DFT results

| crystal | symmetry | case | theory | remark | bulk modulus [GPa] | measured |
|---|---|---|---|---|---|---|
| HfSSe | P3̄m1, trigonal | - | r2SCAN+D3(BJ) | - | 37 | - |
| AlGaBSb₃ | P3m1, trigonal | - | PET-MAD-S 1.6 (machine-learned potential) | - | 60 | - |
| LaBiFe2O6 | P4/mmm | - | MACE-MPA-0 (machine-learned potential) | - | 176 | - |
| HfZn₂Al intermetallic | P4/mmm, tetragonal | - | PBEsol | - | 116 | - |
| Sn₆GePb₉ | R3m, rhombohedral | - | PET-MAD-S 1.6 (machine-learned potential) | - | 36 | - |
| fcc Ti | - | - | PBE | - | 107 | Ti (α, P63/mmc): bulk modulus = 108.4 GPa |
| CdCoF4 | Cmmm | - | PET-OMat-S (machine-learned potential) | - | 87 | - |
| BaSrAs | I4/mmm | - | SevenNet-l3i5 (machine-learned potential) | - | 23 | - |
| spinel ZnGa2O4 | Fd-3m | - | PBEsol | - | 187 | bulk modulus = 233 GPa (spinel) |
| rock-salt HfC | Fm-3m | - | r2SCAN | - | 253 | bulk modulus = 241 GPa (298 K) |
| Fe2Co3PdNi2 | Pmm2 | - | MACE-MPA-0 (machine-learned potential) | - | 182 | - |
| rock-salt GaN | Fm-3m | - | r2SCAN | - | 246 | bulk modulus = 208 GPa (rock salt, high-pressure phase, bulk sample, high-pressure X-ray diffraction) |
| Ga₃In₂YSc₃As₉ | P31m, trigonal | - | MACE-MPA-0 (machine-learned potential) | - | 72 | - |
| barium calcium antimonide (BaCa₂Sb₂) | Cmc2₁, orthorhombic | - | MACE-MPA-0 (machine-learned potential) | - | 31 | - |
| NaAg2 | Fd-3m | - | LDA | - | 67 | - |
| Ta2Mo2CN3 | C2/m | - | MACE-MPA-0 (machine-learned potential) | doubtful: it relaxed to a cell whose proportions differ from the given one's by over 8% | 285 | - |
| hexagonal WO₃ | P6/mmm, hexagonal | - | r2SCAN | - | 194 | WO3 (P21/c): bulk modulus = 27 GPa |
| LaYAl2O6 | P4/mmm | - | SevenNet-0 (machine-learned potential) | - | 193 | - |
| Hf3ZrCP3 | Amm2 | - | PET-OMAD-S (machine-learned potential) | - | 158 | - |
| lead bismuth tantalum oxide (Pb₂BiTaO₆) | Pmna, orthorhombic | - | vdW-DF-C09 | - | 122 | - |
| GeSc₂Te₄ | R3̄m, rhombohedral | - | rVV10 | - | 34 | - |
| orthorhombic SnSe | Pnma, orthorhombic | - | LDA | - | 46 | bulk modulus = 31.1 GPa (alpha-SnSe, GeS type, orthorhombic Pnma, synchrotron powder XRD in DAC) |
| Zn₃HgSeSTe₂ | Cm, monoclinic | - | PET-OMat-S (machine-learned potential) | - | 45 | - |
| PtNi₃ intermetallic | Pm3̄m, cubic | in the unit cell of MnNi₃ | PBEsol | - | 347 | - |